Computed values

Crystal & Symmetry & Theory & Volume [Å³/atom] & lab value \\
\hline
Hf₁₁CaRb₂N₁₆ & P2₁/c & DFT-r2SCAN & 15.2 & - \\
Mg₃Te₂I₂ & P-4m2 & r²SCAN+rVV10 & 36.6 & - \\
Tm₂LiAsS₂ & P6₃/mmc & DFT-HSE06 & 21.2 & - \\
GaPbF₇ & Imma & DFT-r2SCAN & 15.8 & - \\
O1-CoO2 & P-3m1 & r²SCAN+U & 10.5 & CoO2 (Cm): volume 10.12 Å³/atom (diffraction) \\
La3ThPO5 & P3m1 & DFT-r2SCAN & 18.0 & - \\
CuRbSe & P6₃/mmc & DFT-r2SCAN & 26.1 & - \\
TlAlO2 & R32 & DFT-r2SCAN & 14.8 & TlAlO2 (R-3m): volume 14.90 Å³/atom (diffraction) \\
SnNi₃Si & P-6m2 & DFT-r2SCAN & 13.3 & - \\
PbOF & P-4m2 & DFT-r2SCAN & 15.0 & - \\
Cu₂SrGeSe₄ & Ama2 & r²SCAN+rVV10 & 23.4 & - \\
KLiTe & P4/nmm & r²SCAN+rVV10 & 29.5 & volume 30.12 Å³/atom (diffraction) \\